## Ba2SrRuS6 (space group I4/m, #87), at a pressure of 1.5 GPa
PBEsol results
maximum local spin moment: 0.044 μB

## C5H10N2O6 (space group P21, #4), at a pressure of 6 GPa
r²SCAN+D3(BJ) results
volume per atom: 7.2 Å³ per atom
experiment: C5H10N2O6 (P21) at ambient pressure: volume = 9.01 Å³/atom (80 K, diffraction)

## Mo4AlGeC2 (space group P-6m2, #187), (10-10) in-plane biaxial strain of +2.4%
HSEsol results
volume per atom: 13.2 Å³ per atom

## Mg4PdPt2 (space group R-3m, #166)
PBEsol results
C33: 139.8 GPa
C44: 37.18 GPa
polycrystalline Poisson's ratio ν (Hill average): 0.323
longitudinal wave speed c_L in a polycrystal: 4.240 km/s
isotropic aggregate V_S: 2.169 km/s
Debye temperature Θ_D from the average sound velocity: 279.6 K

## TiNi3Al5 (space group Imm2, #44)
r²SCAN results
average DOS within approximately ±0.2 eV of the Fermi level: 0.540 states/eV per atom

## BaPdO3 (space group P63/mmc, #194)
PBEsol results
remark: doubtful
hole conductivity effective mass (directional harmonic mean): 2.700 mₑ

## Mn3N (space group P6322, #182)
HSE12s results
net magnetic moment μ: 2.42 μ_B/atom

## Co2PdSi2 (space group P4/mbm), -1.2% biaxial strain in the (100) plane
MACE-MPA-0 (machine-learned potential) results
energy difference ΔE with respect to the unstrained lattice: 2.907 meV per atom
mean in-plane stress σ_∥ (positive = tensile): -3.383 GPa

## iron disilicide (FeSi2) (space group P6/mmm, #191)
PBEsol+SOC results
computed bandgap: 0.00 eV
experiment: FeSi2 (beta (orthorhombic), Cmce): band gap = 0.81 eV (single crystal, 4 K, optical transmission)

## AuSbO2 (space group C2/m, #12)
PBEsol results
computed bandgap: 1.39 eV

## Cu2HgSnSeTe3 (space group Cm, #8)
r²SCAN results
volume per atom: 28.8 Å³ per atom

## Ag9Au (space group Pmmm)
EAM (force field) results
remark: without LO-TO splitting
highest-frequency Γ mode without LO–TO splitting: 173 cm-1

## tin carbide (SnC) (space group P-4m2, #115)
PBEsol results
volume per atom: 16.8 Å³ per atom

## BeCd3Se2Te2 (space group Pmm2)
rSCAN results
computed smallest direct gap: 1.095 eV

## Cr2BiTe6 (space group P-31m, #162), ferromagnetic order
PBEsol results
formation enthalpy: -0.10 eV/atom

## Cd4BeS5 (space group R3m, #160)
vdW-DF2 results
computed bandgap: 1.17 eV

## Ga4As3Sb (space group P-43m, #215)
SCAN0 results
remark: doubtful: the cell isn't fully relaxed
volume per atom: 23.8 Å³ per atom

## Cu4As6N12O (space group I-43m, #217), at a pressure of 3 GPa
r²SCAN results
volume per atom: 12.6 Å³ per atom

## cubic cesium lead bromide, uniaxial strain ε = -4.5% along [001]
LDA results
computed bandgap: 1.07 eV

## Zr6GaP2 (space group P-62m), -1.5% biaxial strain in the (0001) plane
PBEsol results
volume per atom: 18.5 Å³ per atom

## Fe2CoMn3 (space group P2/m)
r²SCAN results
remark: not the ground state; doubtful
volume per atom: 10.1 Å³ per atom

## TiPt2S6 (space group P-31m)
r²SCAN+rVV10 results
formation enthalpy: -0.80 eV/atom

## Y2SeO6 (space group I-42m, #121)
rMS-RPBEl results
m_e*: 0.80 mₑ

## zirconium germanate (ZrGeO4) (space group I41/amd, #141)
MACE-MPA-0 (machine-learned potential) results
C44: 79.38 GPa
polycrystalline Poisson's ratio ν (Hill average): 0.321
longitudinal wave speed c_L in a polycrystal: 7.503 km/s
isotropic aggregate V_S: 3.854 km/s
Debye temperature Θ_D from the average sound velocity: 558.0 K

## palladium sulfide (PdS) (space group P63/mmc, #194), (0001) in-plane biaxial strain of +2%
PBEsol results
average DOS within approximately ±0.2 eV of the Fermi level: 0.527 states/eV per atom
energy difference ΔE with respect to the unstrained lattice: 6.589 meV per atom
mean in-plane stress σ_∥ (positive = tensile): 3.508 GPa

## C6H6BrNO (space group P21, #4)
LDA results
computed smallest direct gap: 3.503 eV

## Co2Pt2NiAl (space group C2/m), -3% uniaxial strain along [001]
PET-OMat-S (machine-learned potential) results
energy difference ΔE with respect to the unstrained lattice: 8.485 meV per atom
uniaxial tensile stress (negative in compression): -7.330 GPa

## NaBi (space group P63/mmc, #194)
r²SCAN results
crystal density: 6.345 g cm⁻³
average nearest-neighbor distance: 3.014 angstrom
lattice parameter a: 4.982 angstrom
lattice constant c: 5.648 angstrom
mean distance between the sodium site and the 8 closest atoms: 3.109 angstrom
experiment: NaBi (P4/mmm): density = 6.65 g/cm³ (X-ray)

## MoPt3 (space group Pm-3m, #221), (001) in-plane biaxial strain of +1.5%
AM05 results
net magnetic moment μ: 0.38 μ_B/atom

## Cd5Be2STe6 (space group Cm, #8)
r²SCAN results
formation enthalpy: -0.55 eV/atom

## Pb3GeSe4 (space group Pm, #6), ordered variant in P1
r²SCAN+rVV10 results
formation enthalpy: -0.37 eV/atom

## Mo3PtS7Te (space group Pm, #6), under uniaxial strain of +2.4% in the [100] direction, other dimensions fixed
r²SCAN+D3(BJ) results
energy difference ΔE with respect to the unstrained lattice: 5.507 meV per atom
uniaxial tensile stress (negative in compression): 3.764 GPa